Computed values

Crystal; Space group; Case; experiment; Method; Remark; Result
ZrRhGa; P63/mmc; -; -; vdW-DF-C09; -; volume 16.2 A^3/atom
tetragonal CrZr2NbN4; I-4m2, No. 119; no spin; -; LDA; -; mean density of states in a window of roughly ±0.4 eV centred on EF 0.726 states/eV per atom
orthorhombic CsLuCdS3; Cmcm, No. 63; -; -; MACE-MPA-0 (machine-learned potential); -; volume 29.1 A^3/atom
monoclinic La2SiO5 (lanthanum monosilicate); C2/c, No. 15; -3% biaxial strain in the (001) plane; -; AM05; -; CBM effective mass 0.84 m₀
monoclinic BeCd3SeTe3; Cm, No. 8; -; -; HISS; -; calculated smallest direct gap 1.967 eV
Mn5Co; P-62m; +4.5% shear strain between [0001] and [11-20]; -; WC; -; mean density of states in a window of roughly ±0.2 eV centred on EF 1.275 states/eV per atom
trigonal B4P3As; P3m1, No. 156; -; -; PBEsol; -; static relative permittivity 9.5
cubic AsS (arsenic(II) sulfide); Fm-3m, No. 225; -; -; r2SCAN; doubtful: it includes the strain energy of another functional's geometry; E − E(C2/c) 454.6 meV per atom
tetragonal TaFe6Al; P4/mmm, No. 123; -; -; WC; -; "mean density of states in a window of roughly ±0.2 eV centred on EF 0.851 states/eV per atom; spin polarization near EF -39.21 %; largest local spin magnetic moment μ_spin 2.029 μ_B"
tetragonal K5AgO2Se; P4/mmm, No. 123; -2% uniaxial strain along [001]; -; r2SCAN+rVV10; -; volume 27.5 A^3/atom
orthorhombic BaAgNaSe2; Cmme, No. 67; on the lattice of BaAgCuSe2; -; r2SCAN; -; "isotropic aggregate VS 1.929 km/s; Debye temperature ΘD from the average sound velocity 221.9 K"
cubic Lu2Pb2O7; Fd-3m, No. 227; at 4 GPa; -; CHGNet 0.3.0 (machine-learned potential); -; volume 13.3 A^3/atom
TiRhCoIn; I-4m2; -; -; OFR2; -; magnetic moment 0.00 μB per atom
tetragonal HgAt2; I-42d, No. 122; -; -; HSE06; -; "crystallographic density Dx 7.115 g/cc; average nearest-neighbor distance ⟨dNN⟩ 2.915 Å; lattice parameter a 6.767 Å; unit-cell edge length c 12.65 Å; average nearest-neighbor distance at the 4-coordinate Hg site 2.915 Å"
KCoF3; P4/mmm; -0.75% uniaxial strain along [001]; -; HSE06; -; magnetic moment 0.00 μB per atom
tetragonal AgNaIn2Te4; I-42m, No. 121; -; -; r2SCAN; -; enthalpy of formation -0.53 eV per atom
hexagonal Li5Si; P-62m, No. 189; -; -; LDA; -; volume 14.9 A^3/atom
monoclinic TaTiNbMo3; P21/m, No. 11; -; -; r2SCAN; -; "mean density of states in a window of roughly ±0.4 eV centred on EF 0.920 states/eV per atom; relative energy E_rel (reference: P2/m ordering) -6.118 meV per atom"
tetragonal Sr3TiSiO7; I4mm, No. 107; -; -; r2SCAN; -; calculated band gap 2.03 eV
rhombohedral Al6N5P; R3, No. 146; -; -; PBEsol; -; "lowest ω_opt(Γ) (< 0 if imaginary) 179.6 cm⁻¹; direction-averaged optical dielectric constant 5.608; zero-frequency electronic refractive index (directional average) 2.368; extraordinary minus ordinary refractive index 0.071"
monoclinic Bi4SnTe4; C2/m, No. 12; -; Bi4SnTe4 (trigonal): density 8.055 g/cm³ (calculated from X-ray lattice parameters); r2SCAN; -; "crystallographic density Dx 7.577 g/cc; average nearest-neighbor distance ⟨dNN⟩ 3.044 Å; lattice parameter a 14.98 Å; b lattice parameter 4.460 Å; unit-cell edge length c 11.06 Å; conventional unit cell angle β 119.7 °"
tetragonal Pt4CoCuAl6; I4/mmm, No. 139; -; -; r2SCAN; -; mean density of states in a window of roughly ±0.4 eV centred on EF 0.339 states/eV per atom
RuIn3; P42/mnm; +1% biaxial strain in the (110) plane; -; HSE06; -; perpendicular strain ε⊥ along the (110) normal -0.631 %
monoclinic C4HAs5; P21/c, No. 14; -; -; r2SCAN+D3(BJ); -; volume 16.2 A^3/atom
tetragonal ordered Cd0.25Mg0.75Se; I-42m, No. 121; -; -; r2SCAN; -; "elastic tensor component C33 63.43 GPa; elastic tensor component C44 25.18 GPa; νH 0.348; speed of sound (longitudinal, polycrystalline) 4.355 km/s; isotropic aggregate VS 2.105 km/s; Debye temperature ΘD from the average sound velocity 235.3 K"
tetragonal MoIr3; I4/mmm, No. 139; -; MoIr3 (P63/mmc): volume 14.29 Å³/atom (diffraction); r2SCAN; -; volume 14.5 A^3/atom
triclinic CuMnO2; P-1, No. 2; -0.5% uniaxial strain along [100]; unstrained CuMnO2 (C2/m): volume 11.38 Å³/atom (diffraction); PET-OMat-S (machine-learned potential); -; volume 12.1 A^3/atom
trigonal SnCd3STe3; P3m1, No. 156; -; -; HSE06; -; volume 34.0 A^3/atom
orthorhombic BaSrAl4O4Se4; C222, No. 21; -; -; MACE-MPA-0 (machine-learned potential); without LO-TO splitting; maximum zone-center phonon frequency (no LO-TO splitting) 697 cm⁻¹
monoclinic Lu6As3Sb2Bi; C2/m, No. 12; -; -; SevenNet-0 (machine-learned potential); -; "G_VRH 29.29 GPa; isotropic Young's modulus in the Voigt–Reuss–Hill (VRH) scheme 76.94 GPa; νH 0.313; speed of sound (longitudinal, polycrystalline) 3.403 km/s; isotropic aggregate VS 1.775 km/s; Debye temperature ΘD from the average sound velocity 200.3 K"
cubic MgVRh2; Fm-3m, No. 225; -; -; LAK; -; volume 14.6 A^3/atom
orthorhombic Ti2TaCu3; Cmmm, No. 65; -; -; r2SCAN; -; volume 14.3 A^3/atom